Computed values

According to r2SCAN, MnCo [Pmmn] (on the lattice of MnIr) has a net magnetic moment μ of 0.8 Bohr magnetons per atom.
According to HSE06, WNbRuNi [P$\bar{1}$] (remark: doubtful: the average over energy may be far from the value at the Fermi level itself, and can even change the other way) has a density of states N(E) averaged over approximately E$_F$ ± 0.4 eV of 0.577 states/eV per atom.
According to HSE06, LuNbN$_2$ [P6$_3$/mmc] has a calculated band gap E$_g$ of 0.5 eV.
At the LDA level, Ba$_4$C$_3$F [Pm$\bar{3}$m] shows a formation energy of 0.2 eV per atom.
According to PET-OMAD-S (machine-learned potential), Y$_2$AuCuGe$_2$ [P3m1] has a formation energy of -0.8 eV per atom.
According to optB88-vdW, ZrCuGe$_2$ [P4/nmm] has a volume of 17 A^3/atom.
At the r2SCAN level, Ga$_3$NP$_2$ [C222] shows a calculated smallest direct gap of 0.504 eV.
According to r2SCAN, cadmium indium sulfide [I$\bar{4}$2m] (under +1.5% shear between [001] and [100]) has a mean NN distance of 2.491 Å, a shortest In nearest-neighbour distance of 2.482 Å and a maximum first-shell bond length around indium of 2.483 Å.
According to HSE06, cesium silver bismuth chloride double perovskite [Fm$\bar{3}$m] (-2.4% isotropic strain within the (001) plane) has a calculated smallest direct gap of 3.747 eV.
At the PBEsol level, RbAgH$_2$I$_4$ [I222] shows a formation energy of -0.6 eV per atom.
According to PBEsol, Al2Ga2SbAs3 [Pmm2] has a hole eff. mass (directional harmonic avg.) of 0.132 m_0, an arithmetic mean of the Voigt and Reuss shear moduli of 37.40 GPa, a Hill-averaged Young's modulus of 94.18 GPa, an isotropic Poisson ratio (VRH) of 0.259 and a Vickers hardness (empirical model) of 5.647 GPa.
At the r2SCAN level, monoclinic gallium oxide (+3% isotropic strain within the (010) plane) shows a maximum first-shell bond length around oxygen of 2.090 Å and a lattice strain perpendicular to the (010) planes of -1.605 %.
According to HSE06, Cs$_4$TlF$_5$ [I4] has a calculated smallest direct gap of 5.989 eV.
At the N12 level, CsVBr$_6$ [C2/m] shows a volume of 38 A^3/atom.
According to HSE06, TaMoAsP [Imm2] (remark: doubtful: it includes the strain energy of another functional's geometry) has a formation energy of -0.7 eV per atom.
According to PBEsol, Mg5ZnO6 [P-4m2] (at 3 GPa) has a volume of 14 A^3/atom.
At the HSE06 level, ZrTaFeAl3 [R3m] shows a volume of 16 A^3/atom.
At the r2SCAN level, calcium scandate [Cmcm] shows a CBM effective mass of 0.88 m_0.
At the rev-vdW-DF2 level, Rb$_2$Na$_2$HfTe$_4$ [C222] shows a volume of 41 A^3/atom.
According to HSE06+BSE, AlB$_3$N$_4$ [P$\bar{4}$3m] (uniaxial strain ε = -0.5% along [110]) has an index of refraction at 589 nm (excitons included) of 2.196.
At the r2SCAN level, Ta3Hg [Pm-3n] shows a density of states N(E) averaged over approximately E$_F$ ± 0.2 eV of 1.530 states/eV per atom.
According to HSE06, In$_2$AlGaB$_2$As$_6$ [P1] has a calculated smallest direct gap of 1.122 eV.
At the r²SCAN+D3(BJ) level, Hf2ZrTeS4Se [Cm] shows a D$_{calc}$ of 5.824 g/cm^3, a mean NN distance of 2.586 Å, an a-axis lattice constant of 14.19 Å, a cell parameter along the b axis of 3.715 Å, a lattice parameter c of 8.823 Å and a conventional unit cell angle β of 106.2 °.
At the rev-vdW-DF2 level, Li4NCl [R-3m] (-0.5% biaxial strain in the (0001) plane) shows a CBM effective mass of 0.40 m_0.
At the PBEsol level, KNa$_2$ZnH$_5$ [Immm] (-1% isotropic strain within the (001) plane) shows a volume of 13 A^3/atom.
At the HSE06 level, Cd$_5$S$_2$Se$_3$ [R3m] shows a calculated smallest direct gap of 1.539 eV.
According to r2SCAN, layered lithium niobite (uniaxial strain ε = +2% along [11$\bar{2}$0]) has a volume of 10 A^3/atom. In experiments on unstrained LiNbO2 (P63/mmc), the volume is 9.66 Å³/atom (diffraction).
According to r2SCAN, Sc$_2$HfN$_2$ [Immm] (remark: doubtful: two programs disagree under PBEsol) has a lattice parameter c of 9.725 Å.
According to AM05, LuScGe$_2$ [Amm2] has a calculated band gap E$_g$ of 0.0 eV.
At the SevenNet-l3i5 (machine-learned potential) level, Rb2PdAuF6 [Fm-3m] shows a formation energy of -1.8 eV per atom.
According to PBEsol, ZrCo$_2$P$_2$ [I4/mmm] has a formation energy of -1.1 eV per atom.
At the AM05 level, Mg$_3$Pd$_2$CuGa$_3$ [P$\bar{6}$2m] shows a volume of 16 A^3/atom.